{"compound": "hafnium zirconium titanium oxide HfZr₂TiO₈", "space_group": "Pm", "system": "bismuth-on-titanium substitution (Bi_Ti), site fraction 1/4", "method": "PET-OMat-S (machine-learned potential)", "substitution energy [eV]": 5.95}
{"compound": "tantalum niobium nitride TaNb₂N₃", "space_group": "P6̄m2", "system": "selenium-on-nitrogen substitution (Se_N) (next to 6 Nb), site fraction 1/12", "method": "PBE", "electronic DOS in a window of about ±0.4 eV centered on the Fermi energy [states/eV per atom]": 0.122}
{"compound": "Mg₂GeSiN₄", "space_group": "Pc", "method": "PBE", "effective mass of electrons [mₑ]": 0.30}
{"compound": "LiAuSn₂ intermetallic", "space_group": "P3̄m1", "method": "PBEsol", "electronic DOS in a window of about ±0.4 eV centered on the Fermi energy [states/eV per atom]": 0.360}
{"compound": "ZnGeN₂(112̄0) surface", "space_group": "R3m", "system": "9.5 Å thick", "method": "PBE+D3", "electron affinity (EA) [eV]": 5.01}
{"compound": "HfZrS₂Se₂", "space_group": "Pm", "system": "bromine-on-selenium substitution (Br_Se) (next to 2 Hf and 1 Zr), site fraction 1/8", "method": "PBE+D3(BJ)", "unit-cell edge length a [Å]": 5.947, "lattice parameter b [Å]": 3.660, "c [Å]": 6.336, "average distance from the dopant site to its 3 nearest neighbors [Å]": 2.805, "volume change per atom [%]": 0.142}
{"compound": "ThCr2Si2-type BaFe₂As₂(100) surface", "system": "5.9 Å thick", "experiment": "BaFe2As2 (122-type iron arsenide, I4/mmm): work function 1.8 eV ((001) face, photoemission spectroscopy)", "method": "PBE", "remark": "doubtful", "vacuum work function [eV]": 3.27}
{"compound": "Ge₂HfSiN₄O₂", "space_group": "P1", "method": "PBEsol", "directional harmonic mean hole mass ⟨1/m_h*⟩⁻¹ [mₑ]": 4.308}
{"compound": "marcasite-type CrSb₂(010) surface", "system": "6.8 Å thick", "experiment": "bulk CrSb2 (Pnnm): band gap 0.14 eV (200 to 260 K, thermal gap, resistivity versus temperature)", "method": "PBEsol", "computed band-gap energy [eV]": 0.00}
{"compound": "beta-HGaO₂", "system": "tin-on-gallium substitution (Sn_Ga), site fraction 1/8", "method": "PBEsol", "substitution energy [eV]": 2.56}
{"compound": "rocksalt PbSe", "space_group": "Fm3̄m", "system": "gold-on-lead substitution (Au_Pb), site fraction 1/16", "method": "PBE", "remark": "doubtful", "net spin magnetization integrated over the cell [Bohr magnetons]": 0.435, "largest atomic spin magnetic moment [Bohr magnetons]": 0.068}
{"compound": "nickel platinum arsenide Ni₃PtAs₈", "space_group": "R3̄", "method": "PBEsol", "B_0 [GPa]": 137}
{"compound": "t-HfO₂(100) surface", "system": "12.4 Å thick", "method": "PBEsol", "surface formation energy [J m-2]": 1.49}
{"compound": "NbSi2C3", "space_group": "I-4m2", "system": "Ta substituting for Nb, 1 in 5", "method": "PBE", "electronic DOS in a window of about ±0.4 eV centered on the Fermi energy [states/eV per atom]": 0.370}
{"compound": "cobalt nickel silicide CoNiSi₄", "space_group": "R3̄m", "system": "(112̄0)-oriented surface, 3.8 Å thick", "method": "revPBE", "vacuum work function [eV]": 4.39}
{"compound": "PdNi2", "space_group": "P-3m1", "method": "PET-OMat-S (machine-learned potential)", "Voigt–Reuss–Hill shear modulus [GPa]": 76.72, "polycrystalline Young's modulus (Hill) [GPa]": 202.4, "elastic tensor component C11 [GPa]": 302.9, "elastic tensor component C12 [GPa]": 139.3, "elastic tensor component C13 [GPa]": 115.8, "elastic tensor component C33 [GPa]": 332.8}
{"compound": "Ga4PAs2Sb", "space_group": "P3m1", "method": "PBE", "electronic DOS in a window of about ±0.4 eV centered on the Fermi energy [states/eV per atom]": 0.054}
{"compound": "Ge₄Si₃C(112̄0) surface", "space_group": "P3m1", "system": "7.5 Å thick", "method": "LDA", "ionization potential [eV]": 4.75}
{"compound": "Ga₅AsSb₄", "space_group": "R3m", "method": "PBE+D3", "remark": "doubtful", "electronic DOS in a window of about ±0.4 eV centered on the Fermi energy [states/eV per atom]": 0.051}
{"compound": "W₂S₃Se", "space_group": "Cm", "system": "two-dimensional structure, 2-layer stack", "method": "PBE", "remark": "doubtful: it includes the strain energy of another functional's geometry", "cleavage energy [J m-2]": -0.10}
{"compound": "TiPtSe₃Te", "space_group": "Pm", "method": "rev-vdW-DF2", "electronic DOS in a window of about ±0.2 eV centered on the Fermi energy [states/eV per atom]": 0.205}
{"compound": "rhombohedral BaTiO₃", "system": "biaxially strained by +1% in the (0001) plane", "experiment": "unstrained BaTiO3 (P4mm): band gap 3.4 eV (bulk)", "method": "rev-vdW-DF2", "computed largest gap near E_F [eV]": 2.390, "computed energy separation between the highest filled and lowest empty states [eV]": 2.390}
{"compound": "orthorhombic WP(001) surface", "system": "12.5 Å thick", "method": "PBE", "surface formation energy [J m-2]": 2.14}
{"compound": "PtPBr", "space_group": "P3m1", "system": "two-dimensional structure, 1 monolayer", "method": "optB88-vdW", "remark": "doubtful", "ionization potential [eV]": 6.03}